Computed values

PET-OMat-S+D3(BJ) (machine-learned potential) gives a 2D form of WS2 (parallel bilayer, S-on-W stacking) an interlayer binding energy Eb of the two sheets of 0.495 J/m^2.
DFT (PBE) gives AlGaNP (space group Pc) (2/2 SL) a density of electronic states g(E) within roughly 0.4 eV on either side of the Fermi level of 0.072 states/eV per atom.
r2SCAN meta-GGA predicts that ordered Mo0.5W0.5GeSi (space group C2/m) (2/2 SL) (remark: doubtful: it includes the strain energy of another functional's geometry) has an E_f of -0.17 eV/atom.
r2SCAN+D3(BJ) predicts that TiMoSSe2Te (space group Pm) (2/2 SL) has a crystallographic density Dx of 5.851 g/cc, an average nearest-neighbour interatomic distance of 2.524 angstrom, a lattice parameter a of 5.907 angstrom, a unit-cell parameter b of 3.385 angstrom, a c of 26.20 angstrom and an interaxial angle β in the conventional cell of 90.02 degrees.
DFT (PBE) gives MnFeCo2Pt2Ni2 (space group P4mm) (1/1 SL) an atomic volume of 12.6 Å3/atom.
Experimentally, AlAs (F-43m) has a bulk modulus of 78.1 GPa. rev-vdW-DF2 gives WZ AlAs an incompressibility of 68 GPa.
RPBE predicts that Ti2GaC MAX phase (space group P63/mmc) (remark: doubtful: it includes the strain energy of another functional's geometry) has an E_f of -0.76 eV/atom.
When ZnGeAs2 (I-42d) is measured, the volume is 22.40 Å³/atom (diffraction). CHGNet 0.3.0 (machine-learned potential) predicts that chalcopyrite ZnGeAs2 has an atomic volume of 23.8 Å3/atom.
rev-vdW-DF2 predicts that a sheet of SnBiSbS4 (two layers, parallel, S over Sb) (remark: doubtful) has an ionisation energy of 5.94 eV.
DFT (PBE) gives Ta6BSi2 (space group P-62m) a density of electronic states g(E) within roughly 0.4 eV on either side of the Fermi level of 0.842 states/eV per atom.
r2SCAN meta-GGA predicts that Ti2NbVCr2N6 (space group P3m1) (1 + 1 superlattice) has a magnetic moment of 0.49 μ_B/atom.
r2SCAN meta-GGA gives Sb2FeGaO6 (space group R3) (remark: not the ground state) a max. atomic spin moment ms of 4.086 Bohr magnetons.
r2SCAN meta-GGA predicts that BaSrNbTiO6 (space group P4mm) (1/1 SL) has a density of electronic states g(E) within roughly 0.4 eV on either side of the Fermi level of 0.199 states/eV per atom.
r2SCAN+D3(BJ) gives a 2D form of GaS (bilayer, one layer rotated by 180°, S directly above Ga) an ionisation energy of 6.26 eV.
Measurements on GeSe2 (phase not stated) find a formation enthalpy of -0.32198 eV/atom (298.15 K). PBE+D3(BJ) predicts that GeSe2 (space group P-3m1) has an E_f of -0.17 eV/atom.
DFT-LDA predicts that ordered Cd0.25Zn0.75S0.5Te0.5 (space group P3m1) has a crystallographic density Dx of 5.443 g/cc, an average nearest-neighbour interatomic distance of 2.428 angstrom, a lattice parameter a of 4.038 angstrom, a c of 13.56 angstrom and an average distance from S to its 4 nearest neighbors of 2.402 angstrom.
DFT (PBE) predicts that a 2D form of FeBr2 has an electron work function of 5.10 eV.
HSE03 predicts that tetragonal PbTiO3 has a calculated bandgap of 2.93 eV.
When HfSi (Pnma) is measured, the volume is 16.97 Å³/atom (diffraction). CHGNet 0.3.0 (machine-learned potential) gives FeB-type HfSi an atomic volume of 17.2 Å3/atom.
DFT (PBEsol) predicts that CoNiAsP (space group P-3m1) (2/2 SL) (remark: doubtful: it includes the strain energy of another functional's geometry) has an E_f of -0.42 eV/atom.
PBE+D4 predicts that a sheet of BiSbSe3 (two layers, turned 180°, Se over Sb) (remark: doubtful) has a conduction band minimum below the vacuum level of 4.94 eV.
PBE+D3(BJ) gives a 2D form of BiSbTe3 (remark: doubtful) a conduction band minimum below the vacuum level of 4.26 eV.
In experiments on NaNbO3 (Pbcm), the formation enthalpy is -1315.9 kJ/mol (298 K). PW91 predicts that NaNbO3 (space group Amm2) (remark: doubtful: it includes the strain energy of another functional's geometry) has an E_f of -2.53 eV/atom.
DFT (PBEsol) predicts that NaLaTiSnO6 (space group P4mm) (1/1 SL) (remark: doubtful) has a directionally averaged hole effective mass (harmonic mean) of 1.899 m0.
r2SCAN meta-GGA gives a 2D form of Pt3Se4Te2 (remark: doubtful) an electron work function of 5.29 eV.
DFT (PBEsol) predicts that Ti4Si2PbGe (space group Pmmm) (1/1 SL) has a calculated bandgap of 0.00 eV.
In experiments on BaZrO3 (Pm-3m), the formation enthalpy is -1780 kJ/mol (cubic perovskite, powder, 298.15 K, emf third-law analysis combined with binary oxide data). DFT (PBE) gives cubic BaZrO3 (space group Pm-3m) an E_f of -3.29 eV/atom.
MACE-MPA-0 (machine-learned potential) gives MnFeW2Si4 (space group Pmm2) (1 + 1 superlattice) a G_Hill of 65.39 GPa and a Hill Young's modulus EH of 171.4 GPa.
DFT (PBEsol) predicts that MnFeNi2 (space group I-4m2) (remark: not the ground state) has a magnetic moment of 0.54 μ_B/atom.
HSEsol gives a 2D form of InSe (bilayer, 180° twist, Se above a hollow site) an ionisation energy of 6.09 eV.
r2SCAN+D4 predicts that ordered Zn0.5Cd0.5CO3 (space group R-3) (1/1 SL) has a calculated bandgap of 3.97 eV.
Experimentally, CrN (Fm-3m) has a formation enthalpy of -124 kJ/mol (cubic). vdW-DF-C09 gives rock-salt CrN (space group Fm-3m) (remark: not the ground state; doubtful: it includes the strain energy of another functional's geometry) an E_f of -0.75 eV/atom.